First-principles data

Within PBEsol, TaSiCSn (No. 156) (under 10 GPa) is found to have an a of 3.064 angstrom, a cell parameter along the c axis of 22.75 angstrom, a density ρ of 9.152 g/cm^3, an average nearest-neighbor distance of 2.141 angstrom, a shortest Si–neighbor distance in the first coordination shell of 1.757 angstrom and a first-shell Si bond distance (max.) of 1.883 angstrom.
Within PBEsol, HfZrO4 (Pc) is found to have an a of 5.105 angstrom, a unit-cell parameter b of 5.186 angstrom, a cell parameter along the c axis of 5.270 angstrom, a density ρ of 8.057 g/cm^3, an average nearest-neighbor distance of 2.074 angstrom and an interaxial angle β in the conventional cell of 99.59 °.
Experimentally, Ti (Im-3m) has a = 3.33 Å (β (bcc)) and a density of 4.32 g/cm³ (β, bcc, high-temperature phase, actual measurement temperature unclear). Within PBE, Ti (No. 229) is found to have an a of 3.250 angstrom, a density ρ of 4.632 g/cm^3, an average nearest-neighbor distance of 2.814 angstrom, a shortest Ti–neighbor distance in the first coordination shell of 2.814 angstrom and a first-shell Ti bond distance (max.) of 2.814 angstrom.
ordered PbSi0.5Ge1.5 (No. 8) (+1.2% axial strain in the [001] direction) was studied in PBEsol, where its a equals 14.17 angstrom, its unit-cell parameter b equals 4.248 angstrom, its cell parameter along the c axis equals 6.152 angstrom, its density ρ equals 6.569 g/cm^3, its average nearest-neighbor distance equals 2.527 angstrom and its shortest Ge–neighbor distance in the first coordination shell equals 2.412 angstrom.
CrNb2CN2 (No. 71) ((001)-plane biaxial strain: +2.4%) was studied in PBEsol, where its a equals 3.137 angstrom, its unit-cell parameter b equals 4.385 angstrom, its cell parameter along the c axis equals 9.028 angstrom, its density ρ equals 7.429 g/cm^3, its average nearest-neighbor distance equals 2.127 angstrom and its shortest N–neighbor distance in the first coordination shell equals 2.107 angstrom.
A sheet of PbSnSe2Te was studied in rVV10, where its a equals 4.146 angstrom, its average nearest-neighbor distance equals 2.882 angstrom and its height difference Δz between the highest and lowest atoms equals 7.665 angstrom.
delafossite AuAlO2 (No. 166) (under 3 GPa) was studied in PBE, where its a equals 2.853 angstrom, its cell parameter along the c axis equals 18.83 angstrom, its density ρ equals 9.606 g/cm^3, its average nearest-neighbor distance equals 2.115 angstrom, its shortest O–neighbor distance in the first coordination shell equals 1.913 angstrom and its first-shell O bond distance (max.) equals 1.913 angstrom.
Within PBEsol, a nanosheet of NaSbSeTe (uniaxially strained by -1.2% along a shortest lattice vector) is found to have an a of 4.176 angstrom, a unit-cell parameter b of 4.290 angstrom, an average nearest-neighbor distance of 2.744 angstrom, a height difference Δz between the highest and lowest atoms of 9.567 angstrom, a shortest Na–neighbor distance in the first coordination shell of 2.993 angstrom and a first-shell Na bond distance (max.) of 3.290 angstrom.
Within PBE+U, Rb4NiFe2O6 (No. 12) is found to have an a of 9.684 angstrom, a unit-cell parameter b of 6.426 angstrom, a cell parameter along the c axis of 8.081 angstrom and an interaxial angle β in the conventional cell of 91.00 °.
Sn3SSe5 (No. 146) was studied in PBE+D3(BJ), where its a equals 6.602 angstrom, its cell parameter along the c axis equals 17.94 angstrom, its density ρ equals 5.760 g/cm^3, its average nearest-neighbor distance equals 2.671 angstrom, its shortest Sn–neighbor distance in the first coordination shell equals 2.610 angstrom and its first-shell Sn bond distance (max.) equals 2.735 angstrom.
Within PBEsol, SnWO5 (No. 6) (+1.2% axial strain in the [001] direction) is found to have an a of 3.791 angstrom, a unit-cell parameter b of 3.782 angstrom, a cell parameter along the c axis of 6.811 angstrom, a density ρ of 6.589 g/cm^3, an average nearest-neighbor distance of 1.897 angstrom and a shortest O–neighbor distance in the first coordination shell of 1.797 angstrom.
Within PBEsol, GaAlPSb (No. 156) ((0001)-plane biaxial strain: +2%) is found to have an a of 4.164 angstrom, a cell parameter along the c axis of 6.707 angstrom, a density ρ of 4.114 g/cm^3, an average nearest-neighbor distance of 2.464 angstrom, a shortest P–neighbor distance in the first coordination shell of 2.376 angstrom and a first-shell P bond distance (max.) of 2.498 angstrom.
VPd3Ni2SiGe2 (No. 6) ((001)-plane biaxial strain: +2.4%) was studied in PBEsol, where its a equals 6.293 angstrom, its unit-cell parameter b equals 3.657 angstrom, its cell parameter along the c axis equals 6.061 angstrom, its density ρ equals 8.940 g/cm^3, its average nearest-neighbor distance equals 2.406 angstrom and its shortest Pd–neighbor distance in the first coordination shell equals 2.533 angstrom.
ordered Ge0.9Si0.1 (No. 119) was studied in r²SCAN, where its a equals 3.998 angstrom, its cell parameter along the c axis equals 28.16 angstrom, its density ρ equals 5.030 g/cm^3, its average nearest-neighbor distance equals 2.441 angstrom, its shortest Si–neighbor distance in the first coordination shell equals 2.417 angstrom and its first-shell Si bond distance (max.) equals 2.417 angstrom.
HfTaSnS6 (P3m1) (at 4 GPa) was studied in PBE+D3(BJ), where its a equals 3.479 angstrom, its cell parameter along the c axis equals 16.48 angstrom, its density ρ equals 6.449 g/cm^3, its average nearest-neighbor distance equals 2.503 angstrom, its shortest Hf–neighbor distance in the first coordination shell equals 2.503 angstrom and its first-shell Hf bond distance (max.) equals 2.505 angstrom.
In the lab, HgIn2Te4 (I-4) shows a = 6.174 Å (tetragonal, chalcopyrite type) and a density of 6.3 g/cm³ (defect chalcopyrite, structure assignment marked uncertain). Within r²SCAN, defect chalcopyrite HgIn2Te4 (No. 82) is found to have an a of 6.357 angstrom, a cell parameter along the c axis of 12.57 angstrom, a density ρ of 6.150 g/cm^3 and an average nearest-neighbor distance of 2.825 angstrom.
WSiC2 (No. 156) was studied in PBE, where its a equals 3.111 angstrom, its cell parameter along the c axis equals 5.621 angstrom, its density ρ equals 8.314 g/cm^3 and its average nearest-neighbor distance equals 1.942 angstrom.
Al3P2As (No. 44) was studied in PBEsol, where its a equals 3.919 angstrom, its unit-cell parameter b equals 11.75 angstrom, its cell parameter along the c axis equals 5.536 angstrom, its density ρ equals 2.837 g/cm^3, its average nearest-neighbor distance equals 2.382 angstrom and its shortest As–neighbor distance in the first coordination shell equals 2.440 angstrom.
Al2AsPO8 (P222) was studied in PBE+D3(BJ), where its a equals 4.802 angstrom, its unit-cell parameter b equals 5.052 angstrom, its cell parameter along the c axis equals 7.238 angstrom, its density ρ equals 2.722 g/cm^3 and its average nearest-neighbor distance equals 1.684 angstrom.
ordered Sn0.2Si0.8C (No. 44) ((001)-plane biaxial strain: -1.5%) was studied in PBE, where its a equals 3.136 angstrom, its unit-cell parameter b equals 15.76 angstrom, its cell parameter along the c axis equals 4.562 angstrom, its density ρ equals 4.288 g/cm^3, its average nearest-neighbor distance equals 1.903 angstrom and its shortest Sn–neighbor distance in the first coordination shell equals 2.113 angstrom.
Within PBE, ordered ZnSe0.5Te0.5 (No. 166) is found to have an a of 3.896 angstrom, a cell parameter along the c axis of 19.65 angstrom, a density ρ of 6.504 g/cm^3 and an average nearest-neighbor distance of 2.745 angstrom.
Within PBEsol, Ga2InP2As (Imm2) (-1.6% uniaxial strain along [100]) is found to have an a of 3.914 angstrom, a unit-cell parameter b of 12.01 angstrom, a cell parameter along the c axis of 5.705 angstrom, a density ρ of 4.843 g/cm^3, an average nearest-neighbor distance of 2.402 angstrom and a shortest In–neighbor distance in the first coordination shell of 2.544 angstrom.
Within PBE, TaNb2C3 (No. 164) is found to have an a of 3.165 angstrom, a cell parameter along the c axis of 7.759 angstrom, a density ρ of 9.939 g/cm^3, an average nearest-neighbor distance of 2.233 angstrom, a shortest Nb–neighbor distance in the first coordination shell of 2.234 angstrom and a first-shell Nb bond distance (max.) of 2.250 angstrom.
Experiment gives FeSO4 (Pnma) a = 8.704, b = 6.801, c = 4.787 Å (293 K, diffraction, on the paper's own axes). Experiment gives unstrained FeSO4 (α, CrVO4 type, Cmcm) a density of 3.65 g/cm³ (powder, X-ray density). β-FeSO4 (+2% axial strain in the [001] direction) was studied in PBEsol, where its a equals 8.632 angstrom, its unit-cell parameter b equals 6.643 angstrom, its cell parameter along the c axis equals 4.903 angstrom, its density ρ equals 3.589 g/cm^3, its average nearest-neighbor distance equals 1.570 angstrom and its shortest S–neighbor distance in the first coordination shell equals 1.474 angstrom.
In the lab, TiCo2Sn (Fm-3m) shows a = 6.073 Å (298 K) and a density of 8.49 g/cm³ (AlCu2Mn type, X-ray density). Within PBEsol, Heusler TiCo2Sn is found to have an a of 6.004 angstrom, a density ρ of 8.731 g/cm^3 and an average nearest-neighbor distance of 2.600 angstrom.
MgGaAlO4 (No. 74) (-1.6% axial strain in the [100] direction) was studied in PBEsol, where its a equals 5.686 angstrom, its unit-cell parameter b equals 5.852 angstrom, its cell parameter along the c axis equals 8.336 angstrom, its density ρ equals 4.430 g/cm^3, its average nearest-neighbor distance equals 1.938 angstrom and its shortest Al–neighbor distance in the first coordination shell equals 1.925 angstrom.
TaWMo2Si8 (Cmm2) (at 6 GPa) was studied in PBEsol, where its a equals 4.506 angstrom, its unit-cell parameter b equals 7.847 angstrom, its cell parameter along the c axis equals 9.002 angstrom, its density ρ equals 8.153 g/cm^3, its average nearest-neighbor distance equals 2.588 angstrom and its shortest Si–neighbor distance in the first coordination shell equals 2.573 angstrom.
CdZn2Te3 (No. 119) was studied in PBEsol, where its a equals 4.386 angstrom, its cell parameter along the c axis equals 18.68 angstrom, its density ρ equals 5.784 g/cm^3, its average nearest-neighbor distance equals 2.665 angstrom, its shortest Zn–neighbor distance in the first coordination shell equals 2.639 angstrom and its first-shell Zn bond distance (max.) equals 2.645 angstrom.
Within PBEsol, KNaNiF4 (No. 107) is found to have an a of 3.942 angstrom, a cell parameter along the c axis of 12.37 angstrom, a density ρ of 3.400 g/cm^3 and an average nearest-neighbor distance of 2.102 angstrom.
V2CoP (I-4) was studied in PBE, where its a equals 9.065 angstrom and its cell parameter along the c axis equals 4.713 angstrom.
Within PBEsol, InGaAsSb (R3m) (-0.75% uniaxial strain along [11-20]) is found to have an a of 4.316 angstrom, a cell parameter along the c axis of 21.14 angstrom, a density ρ of 5.599 g/cm^3, an average nearest-neighbor distance of 2.544 angstrom, a shortest Sb–neighbor distance in the first coordination shell of 2.638 angstrom and a first-shell Sb bond distance (max.) of 2.821 angstrom.
TiGeSiO6 (No. 3) was studied in r²SCAN, where its a equals 5.275 angstrom, its unit-cell parameter b equals 5.931 angstrom, its cell parameter along the c axis equals 5.422 angstrom, its density ρ equals 2.714 g/cm^3, its average nearest-neighbor distance equals 1.676 angstrom and its interaxial angle β in the conventional cell equals 118.1 °.